Ag4Fe2Sn2Se7S in Pm, at 2 GPa by OFR2 -> net spin moment 0.00 μ_B/atom
AsS2 in #205 by rev-vdW-DF2 -> N(E) within ~0.4 eV of EF 0.706 states/eV per atom, arithmetic mean of the Voigt and Reuss shear moduli 14.11 GPa, Young's modulus E in the Hill approximation 39.77 GPa, total energy with respect to the P21 structure 283.2 meV per atom, Poisson's ratio (Voigt–Reuss–Hill average) 0.410, longitudinal sound velocity vl (polycrystalline) 4.836 km s⁻¹
BaSrNb4O12 in #10, biaxially strained by +1.2% in the (100) plane by BEEF-vdW -> effective mass of electrons 0.82 mₑ
Mo2AlN in #194, biaxially strained by +2% in the (11-20) plane by r2SCAN -> lattice parameter along the a axis 2.864 Å, c 14.96 Å, density 7.421 g/cm3, average nearest-neighbor distance ⟨dNN⟩ 2.315 Å, min. N–1NN distance 2.158 Å, longest N bond length in the first coordination shell 2.186 Å
InGa3Al4N8 in #156 by EV93 -> effective mass of electrons 0.33 mₑ
CsTlRuF6 in #216 by TM -> net spin moment 0.22 μ_B/atom
K2ZnH4 in #139 by PBEsol -> density 2.503 g/cm3, average nearest-neighbor distance ⟨dNN⟩ 2.086 Å, lattice parameter along the a axis 3.860 Å, c 13.14 Å, average of the 6 shortest interatomic distances from the Zn site 1.889 Å
Zn4P6N12S in #217, -4.5% [111] uniaxial strain by PET-OMAD-S+D3(BJ) (machine-learned potential) -> elastic strain energy 17.29 meV per atom, stress along the uniaxial loading direction (positive for tension) -10.06 GPa
La4CoBi2 in #11 by r2SCAN -> N(E) within ~0.4 eV of EF 0.743 states/eV per atom, total energy with respect to the I4/mmm structure 75.51 meV per atom
Mn3Ga in #25, at 4 GPa by PBEsol (remark: doubtful) -> N(E) within ~0.2 eV of EF 1.156 states/eV per atom, average Fermi velocity 1.861 10⁵ m/s, spin polarisation near the Fermi level 19.03 %, largest local spin magnetic moment μ_spin 1.642 μ_B, ΔH relative to P63/mmc 13.37 meV per atom; vs experimental value: Mn3Ga (I4/mmm) at ambient pressure: ordered moment = 2 μB (powder, for Mn, neutron diffraction)
HfSiO4 in I41/amd, +1% uniaxial strain along [001] by PBEsol -> elastic strain energy 1.272 meV per atom, stress along the uniaxial loading direction (positive for tension) 3.862 GPa
TiO2(B) in #12, +1% [100] uniaxial strain by r2SCAN -> longest O bond length in the first coordination shell 2.124 Å, average transverse strain -0.310 %
Pd3Tl2SeS in #160 by PBEsol -> lattice parameter along the a axis 5.782 Å, c 14.36 Å, density 10.06 g/cm3, average nearest-neighbor distance ⟨dNN⟩ 2.506 Å
NaAgZnSnS4 in #82 by HSE06 -> lattice parameter along the a axis 5.488 Å, c 12.74 Å, density 3.837 g/cm3, average nearest-neighbor distance ⟨dNN⟩ 2.444 Å, min. Zn–1NN distance 2.373 Å, longest Zn bond length in the first coordination shell 2.373 Å
Nd2ScNO3 in #107 by HSE06 -> largest local spin magnetic moment μ_spin 2.843 μ_B
La2FeTiSe6 in #225 by r2SCAN (remark: doubtful) -> largest local spin magnetic moment μ_spin 3.115 μ_B